Computed values

[DFT (LDA)] cubic GaP (remark: without LO-TO splitting): maximum zone-center phonon frequency (no LO-TO splitting) = 364 1/cm [observed: highest zone-centre phonon = 365 cm⁻¹ (zincblende, quoted experimental phonon frequency)]
[DFT-PBE] rhombohedral SnGeSeTe in #160, +3% uniaxial strain along [0001], other dimensions held: computed energy band gap = 0.43 eV
[DFT-PBEsol] Cd3Zn5 in Pmm2, at 3 GPa: unit-cell parameter a = 2.841 Å, unit-cell edge length b = 9.028 Å, unit-cell parameter c = 5.013 Å, ρ_calc = 8.577 g/cm3, average distance from each atom to its closest neighbor = 2.744 Å, shortest bond length from Cd to its first coordination sphere = 2.766 Å
[DFT-PBEsol] HfVS4, sheet, +2% biaxial strain in its plane: average distance from each atom to its closest neighbor = 2.420 Å, out-of-plane distance between the outermost atoms = 2.906 Å, shortest bond length from S to its first coordination sphere = 2.399 Å, longest S bond length in the first coordination shell = 2.525 Å
[PET-MAD-S 1.6 (machine-learned potential)] orthorhombic Ge2BiSb3Se8 in #21: V/N = 26.8 Å3/atom
[DFT-PBEsol] tetragonal Sr2TiRuO6 in #87, -1% biaxial strain in the (110) plane: DOS near EF (about ±0.2 eV) = 0.562 states/eV per atom
[DFT (LDA)] trigonal Sc2YN3 in #164: V/N = 11.9 Å3/atom
[DFT-PBEsol] orthorhombic HfZrRe2Si2 in #38, -0.75% uniaxial strain along [100]: DOS near EF (about ±0.4 eV) = 0.257 states/eV per atom
[rVV10] rhombohedral GeAs2S2Te2 in #160, at 1.5 GPa: unit-cell parameter a = 3.932 Å, unit-cell parameter c = 37.95 Å, ρ_calc = 5.312 g/cm3, average distance from each atom to its closest neighbor = 2.722 Å, mean radius of the first coordination shell around the arsenic site = 2.759 Å
[PET-OMAD-S (machine-learned potential)] α-cristobalite GeO2 in P41212: lowest ω_opt(Γ) (< 0 if imaginary) = 66.26 1/cm
[PBE+D3(BJ)] orthorhombic MgCd2ZnSe4 in #38, -1.2% uniaxial strain along [100]: computed energy band gap = 1.05 eV
[PET-MAD-S 1.6 (machine-learned potential)] trigonal Cd4SSe2Te in #156, P3m1 order with 40% unlike pairs: V/N = 29.4 Å3/atom